{"compound": "sphalerite-type cadmium(II) selenide", "system": "-0.75% biaxial strain in the (111) plane", "method": "PET-OMat-S (machine-learned potential)", "cell volume per atom [Å3/atom]": 30, "lab value": "unstrained CdSe (P63mc): volume = 28.05 Å³/atom (diffraction)"}
{"compound": "zirconium monosilicide", "space_group": "P6₃/mmc", "system": "-0.8% biaxial strain in the (0001) plane", "method": "PBEsol", "strain-induced change in total energy [meV/atom]": 1.157, "mean in-plane stress σ∥ (positive = tensile) [GPa]": -1.046}
{"compound": "fcc nickel", "method": "PBEsol", "cell volume per atom [Å3/atom]": 10, "lab value": "volume = 10.94 Å³/atom (293 K, diffraction)"}
{"compound": "Ba₂SrTi₃O₉", "space_group": "P4mm", "system": "+0.5% biaxial strain in the (100) plane", "method": "PET-MAD-S 1.6 (machine-learned potential)", "cell volume per atom [Å3/atom]": 13}